* TiO₂ (P6₃/mmc): MACE-MPA-0 (machine-learned potential) average volume per atom 24.9 Å^3/atom; vs measured: TiO2 (P42/mnm): volume 10.41 Å³/atom (diffraction)
* Ta₂MoCo (Fm-3m): GGA-PBE average volume per atom 15.7 Å^3/atom
* SiGe (I-4m2): SevenNet-l3i5 (machine-learned potential) average volume per atom 22.0 Å^3/atom
* anatase-type SnO₂ (I4₁/amd): rigid-ion Morse (force field) average volume per atom 13.2 Å^3/atom; vs measured: SnO2 (P42/mnm): volume 11.91 Å³/atom (diffraction)
* NbMoN₂ (P-6m2): PET-MAD-S 1.6 (machine-learned potential) average volume per atom 10.4 Å^3/atom
* SnSi (P63mc): GGA-PBE average volume per atom 27.9 Å^3/atom
* Cr₃CuN (Pm-3m): r²SCAN average volume per atom 10.6 Å^3/atom
* TiMo₃C₂N₂ (P3m1): MACE-MPA-0 (machine-learned potential) average volume per atom 10.2 Å^3/atom
* MnP-type NiSi (Pnma): GGA-PBE average volume per atom 12.3 Å^3/atom; vs measured: volume 12.09 Å³/atom (diffraction)
* Sn₃Ge₃Si₂ (Fmm2): GFN1-xTB (tight binding) average volume per atom 26.6 Å^3/atom
* HgZnTe₂ (P-4m2): Stillinger-Weber (force field) average volume per atom 30.9 Å^3/atom
* AuTe₂I (Pmma): GGA-PBEsol average volume per atom 29.9 Å^3/atom; vs measured: volume 30.24 Å³/atom (diffraction)
* Ga₂AlInP₄ (Pm): GGA-PBEsol average volume per atom 21.4 Å^3/atom
* GaAl₄As₅ (Cm): r²SCAN average volume per atom 22.9 Å^3/atom
* NaScNCl (R3m): PET-MAD-S 1.6 (machine-learned potential) average volume per atom 15.9 Å^3/atom
* Zr₃GeSi₂N₈ (Pm): GGA-PBEsol average volume per atom 13.6 Å^3/atom